## BaH₂In₂ (space group P3̄m1, trigonal)
PBEsol+D3(BJ) results
volume: 19.0 Å³/atom

## K₃SbTe₃ (space group R3m, rhombohedral)
PBEsol results
volume: 37.8 Å³/atom
measured: K3SbTe3 (P213): volume 40.09 Å³/atom (diffraction)

## TaB2 (space group Pmmn)
HSE06 results
volume: 10.4 Å³/atom
measured: TaB2 (P6/mmm): volume 8.98 Å³/atom (diffraction)

## Au₂GeSTe₂ (space group P3m1, trigonal)
HSE06 results
volume: 22.2 Å³/atom

## C₂MoSiTa₂ (space group I4mm, tetragonal)
r2SCAN results
volume: 13.4 Å³/atom

## HgS₂Sn (space group P3m1, trigonal), +0.5% uniaxial strain along [11-20]
r2SCAN results
remark: doubtful: it relaxed to a cell whose proportions differ from the given one's by over 8%
volume: 28.1 Å³/atom

## Cu₅V (space group Cmmm, orthorhombic)
r2SCAN results
remark: not the ground state
volume: 12.1 Å³/atom

## HSeTl (space group I4mm, tetragonal)
r2SCAN+rVV10 results
volume: 25.8 Å³/atom

## CuAu-I-type platinum manganese
r2SCAN results
volume: 14.8 Å³/atom
measured: volume 13.79 Å³/atom (diffraction)

## mercurous fluoride (space group I4/mmm, tetragonal), at 2 GPa
LDA+SOC results
volume: 16.3 Å³/atom
measured: HgF (I4/mmm) at ambient pressure: volume 18.25 Å³/atom (diffraction)

## Mo₂S₇SeTa₂ (space group P3m1, trigonal)
r2SCAN+rVV10 results
volume: 18.9 Å³/atom

## AgF₂K (space group R3̄m, rhombohedral)
SCAN+rVV10 results
volume: 19.9 Å³/atom